IrLaAs2 (space group R-3m, no. 166) / DFT (PBEsol) (remark: without LO-TO splitting) / top optical phonon 220 cm-1
PbSnGeCSi8 (space group P1, no. 1) / hybrid DFT (HSE06) / energy of formation 0.3 eV/atom
TiRhPdCu (space group Pmmm) / DFT (PBEsol) / density 9.884 g/cm³ / mean distance to the nearest neighbour 2.589 Å / lattice constant a 3.501 Å / lattice constant b 3.815 Å / lattice constant c 4.035 Å / mean distance from the Ti site to its 12 nearest neighbours 2.679 Å
NaLi2BrI2 (space group I4/mmm) / hybrid DFT (HSE06) / calculated band gap 5.0 eV
InCuS2 (space group P3m1, no. 156) / DFT (PBEsol) / lowest optical phonon at the zone centre (negative if imaginary) 42.03 cm⁻¹ / mean lattice thermal conductivity at 300 K 6.580 W/(m K) / lattice thermal conductivity across the c axis at 300 K 7.765 W/(m K) / mean lattice thermal conductivity at 300 K with a single isotope of each element 6.623 W/(m K); vs lab value: InCuS2 (chalcopyrite, I-42d): thermal conductivity = 0.037 W/(cm K), or 3.7 W/(m K)
NbTaZr2Ge2 (space group Immm, no. 71), (001) biaxial strain, ε = +3% / DFT (LDA) / volume 19 Å³/atom
Zn2CaO3 (space group P31m, no. 157) / PET-OMAD-S (machine-learned potential) / shear modulus (Hill average) 27.39 GPa / Young's modulus (Hill average) 76.08 GPa / elastic constant C11 153.8 GPa / elastic constant C12 100.8 GPa / elastic constant C13 94.02 GPa / elastic constant C33 144.2 GPa
LiEuSF (space group P4/nmm, no. 129) / DFT (PBEsol) (remark: without LO-TO splitting) / top optical phonon 449 cm-1
α-cristobalite GeO2 (space group P41212), +2.25% uniaxial strain along [100] / r²SCAN+D3(BJ)-ATM / volume 15 Å³/atom; vs lab value: unstrained GeO2 (P42/mnm): volume = 9.26 Å³/atom (diffraction)
CaRb2F4 (space group I4/mmm, no. 139) / hybrid DFT (HSE06) (remark: doubtful) / hole mass (harmonic mean over directions) 5.487 m_e
CuMoTi (space group P4/nmm, no. 129), (100) biaxial strain, ε = +0.75% / DFT (r2SCAN) / phonon-limited resistivity at 300 K 13 μΩ cm
Pb4Se2STe (space group Pm) / PET-OMat-S (machine-learned potential) (remark: without LO-TO splitting) / top optical phonon 173 cm-1
Ba2MgAu (space group P4/mmm) / BEEF-vdW / energy of formation -0.4 eV/atom
MgZnY4Sc2N2 (space group I4/mmm) / hybrid DFT (HSE06) / transverse speed of sound in a polycrystal 3.755 km/s / elastic Debye temperature 449.0 K
Sc2AlO (space group P63/mmc) / DFT (LDA) / density of states within about 0.2 eV of the Fermi level 0.339 states/eV per atom
NbTaZr2O8F2 (space group P2, no. 3), (001) biaxial strain, ε = +2.25% / hybrid DFT (HSE06) / lattice constant a 6.338 Å / lattice constant b 4.215 Å / lattice constant c 7.131 Å / density 5.424 g/cm³ / mean distance to the nearest neighbour 1.951 Å / shortest distance from Zr to its first shell of neighbours 2.042 Å